First-principles data

crystal; symmetry; system; functional; remark; average volume per atom [Å³/atom]; experiment
InAlBaPo4; P422, no. 89; -; PBEsol; -; 37; -
face-centered cubic Kr; -; -; rVV10; -; 42; -
Bi2Te3; R-3m, no. 166; at 1 GPa; r2SCAN; -; 33; Bi2Te3 (R-3m) at ambient pressure: volume = 33.87 Å³/atom (diffraction)
B8 BaO; -; -; PBEsol; -; 20; -
MnCu5Sb; P4/mmm; -; r2SCAN; -; 15; -
NaIrF6; R-3m; -; r2SCAN; -; 13; -
Sc3PO2; C2/c, no. 15; -; PBEsol; -; 13; -
Mn3N2; I4/mmm, no. 139; +1% biaxial strain in the (001) plane; PBEsol; not the ground state; 9; -
Sn5Co2Y4; C2/m, no. 12; +1% biaxial strain in the (010) plane; PBEsol; -; 23; -
Co3Rh; Imm2, no. 44; -; LDA; -; 11; -
Cs4Ge2Cl4IBr3; Amm2, no. 38; -; r2SCAN; -; 37; -
rock-salt BaS; -; +2.4% biaxial strain in the (111) plane; LDA; -; 32; unstrained BaS (Fm-3m): volume = 32.58 Å³/atom (diffraction)
La2Sc4As2S; Cm; -1.6% biaxial strain in the (001) plane; r2SCAN; -; 24; -
RuCoIr2Si2; P3m1, no. 156; -; PET-OMat-S (machine-learned potential); -; 13; -
Fe2TeS6; P42/mnm, no. 136; at 15 GPa; PET-OMat-S (machine-learned potential); -; 16; -
MoV2O8; Cmm2, no. 35; +0.75% uniaxial strain along [100]; PBEsol+U; -; 13; unstrained MoV2O8 (Cmm2): volume = 13.18 Å³/atom (diffraction)
Ag2MgSiTeSe3; P1, no. 1; -; PET-OMAD-S (machine-learned potential); -; 26; -
Cs2BaPb2Te4; C2/m; -; PET-OMat-S (machine-learned potential); -; 46; -
Co12La; I4/mmm, no. 139; -; r2SCAN; -; 12; -
Mg2Ge; P-62m; -; r2SCAN; -; 20; -
InRu4Zr5; P4/mmm, no. 123; -; PET-OMAD-S (machine-learned potential); -; 18; -
Ga5PtU; P4/mmm, no. 123; -; PET-OMat-S (machine-learned potential); not the ground state; 19; -
CoPtFeMn; Imm2, no. 44; -1.2% uniaxial strain along [100]; PBEsol; -; 12; -
AlMn; P4/mmm, no. 123; -1.5% uniaxial strain along [001]; r2SCAN; -; 13; -